Computed values

Hf2MnIr (Fm-3m), (110) surface, no spin by r2SCAN => E_surf 2.6 J/m2
Nb2C (Pbcn), (111) surface by r2SCAN => workfunction 3.5 eV
Cs3AuSi4 (Pmmn) by r2SCAN => shear elastic modulus 11 GPa, Young's modulus of elasticity 27 GPa
BaIn2P2 (P21/m) by r2SCAN => cell volume per atom 28 A^3/atom [lab value: volume 26.92 Å³/atom (90 K, diffraction)]
Ta2Fe3Be (R-3m) by r2SCAN+DMFT at 600 K with a fixed double counting, paramagnetic, from the conductivity under 0.5 eV => DMFT plasma energy from the partial conductivity sum rule with a cutoff of 0.5 eV 4.58 eV
CdInPS (Pmn21), (010) surface by r2SCAN => E_surf 0.4 J/m2
BaY2ZnO5 (Pnma) by HSE06 with spin-orbit coupling where it matters, over all directions => me* 1.15 m_e
BaY2O4 (Pnma) by r2SCAN0 => calculated band-gap energy 5.9 eV
MgGa2SnN4 (Pmn21), carriers: electrons by a thermal average over PBEsol's bands (fitted to HSE06's) => electron conductivity effective mass (HSE06) 0.203 m_e
Zr2Zn3Al (R-3m) by PBEsol => enthalpy of formation -0.4 eV atom⁻¹
Bi2Sn3Se6 (R-3m) by r2SCAN+rVV10 => cell volume per atom 28 A^3/atom
GaSnS3 (P-31m) by r2SCAN+rVV10 => cell volume per atom 23 A^3/atom
α-Pt2Si, (112) facet by PBEsol => E_surf 1.6 J/m2
AcFe4Al8 (I4/mmm) by r2SCAN => magnetization M 0.0 μ_B/atom
perovskite YVO3 (Pnma) by HSEsol => ε∞ 4.80, lowest optical phonon frequency at Γ 121 1/cm, highest Γ-point phonon frequency including LO–TO splitting 733 1/cm, largest principal Born effective charge of V 4.02 e, maximum refractive index n over all polarization directions 2.22
TaNb2VTe8 (P-1) by r2SCAN (remark: the magnetic order is undecided) => largest local moment 2.13 μ_B, saturation magnetisation μ_0M_s 0.07 T, absolute value of the spin polarization at EF 9 %, min(E_non-FM) − EFM 2 meV per magnetic atom
Ta2NbWS8 (Imm2) by rev-vdW-DF2 => magnetization M 0.0 μ_B/atom
CuBe2GaTe4 (I-42m) by HSE06+D3 => enthalpy of formation -0.4 eV atom⁻¹
TaAl (Cmmm) by r2SCAN => magnetization M 0.0 μ_B/atom
γ''-NbNi3, (111) facet, treated as non-magnetic by r2SCAN => workfunction 4.4 eV
Ta2NiAs (P21/m), (012) facet, treated as non-magnetic by PBEsol => workfunction 4.4 eV
Cd2HfO4 (C2/m) by Boltzmann equation in r2SCAN => proportion of κL due to wave-like phonon tunnelling at 300 K (Boltzmann equation, r2SCAN) 6.97 %, ratio of maximum to minimum directional lattice thermal conductivity at 300 K from the Boltzmann transport equation with the r2SCAN functional 2.62, smallest principal value of the lattice thermal conductivity tensor at 300 K calculated with the r²SCAN functional 2.91 W m⁻¹ K⁻¹, average phonon broadening relative to mode frequency at 300 K from the BTE with the r2SCAN functional 3.89 %, average lattice thermal conductivity at 300 K from the Boltzmann transport equation with r2SCAN 5.05 W m⁻¹ K⁻¹
AgCoF6 (P-1) by r2SCAN => cell volume per atom 12 A^3/atom
1T-HfSe2 (P-3m1) by r2SCAN+rVV10 => ρ 7.38 g/cc, energy relative to competing phases -212 meV per atom, cohesive energy 5.58 eV atom⁻¹ [lab value: density 7.46 g/cm³]